First-principles data

* NaCu4Sb2 [R-3m]: PET-OMAD-S (machine-learned potential) volume 19 Å³ per atom
* molybdenum diboride (MoB2) [P63/mmc], under 8 GPa pressure: PET-OMAD-S (machine-learned potential) volume 9 Å³ per atom [measured: MoB2 (P6/mmm) at ambient pressure: volume = 8.36 Å³/atom (diffraction)]
* ordered Si0.5Ge2.5P4 [Pm]: r²SCAN volume 23 Å³ per atom
* CaVBO4 [Ccc2]: PBE+U volume 14 Å³ per atom
* Ta2NbSe2Te4 [Cm], -0.75% [001] uniaxial strain: optB88-vdW volume 26 Å³ per atom
* BeLa2Sb2Te [P-6m2], under 1.5 GPa pressure: PBE volume 37 Å³ per atom
* CdHg2Se2Te [Imm2]: PBEsol volume 24 Å³ per atom
* CdHg5Te6 [C2]: LDA volume 28 Å³ per atom
* Mg2LiPd [Fm-3m]: WC volume 17 Å³ per atom
* MoSSe [P63mc]: LDA volume 18 Å³ per atom
* Pb3HfF10 [Pmmm]: SevenNet-0 (machine-learned potential) volume 14 Å³ per atom
* V2Se5 [I4/mmm]: PET-MAD-S 1.6 (machine-learned potential) volume 34 Å³ per atom
* germanium carbide (GeC) [P63/mmc]: LDA volume 16 Å³ per atom
* ZrSiC2 [P63mc]: PBEsol volume 13 Å³ per atom
* ditantalum boride (Ta2B) [I4/mcm]: r²SCAN volume 14 Å³ per atom [measured: volume = 13.56 Å³/atom (diffraction)]
* Ga2AlSb3 [I-4m2]: vdW-DF-cx volume 30 Å³ per atom
* BiRuO3 [R3c]: SevenNet-l3i5 (machine-learned potential) volume 13 Å³ per atom
* ordered GaP0.5As0.5 [P3m1]: PET-OMAD-S (machine-learned potential) volume 21 Å³ per atom
* SnPSe3 [P21/c]: PBE volume 27 Å³ per atom [measured: volume = 25.25 Å³/atom (diffraction)]
* CaZn2P2 [P-3m1]: PBEsol volume 19 Å³ per atom [measured: volume = 19.31 Å³/atom (diffraction)]
* hexagonal chromium disilicide, (0001)-plane biaxial strain: -1.5%: PBE volume 12 Å³ per atom [measured: unstrained CrSi2 (P6422): volume = 12.02 Å³/atom (diffraction)]
* Heusler TiFe2Sn [Fm-3m], -0.8% biaxial strain in the (001) plane: rSCAN volume 13 Å³ per atom [measured: unstrained TiFe2Sn (Fm-3m): volume = 13.96 Å³/atom (diffraction)]
* BaPbO2S [P4/mmm], under 1.5 GPa pressure: PBE volume 20 Å³ per atom
* MoPtS4 [P-3m1], -1% [0001] uniaxial strain: PBE+D3(BJ) volume 17 Å³ per atom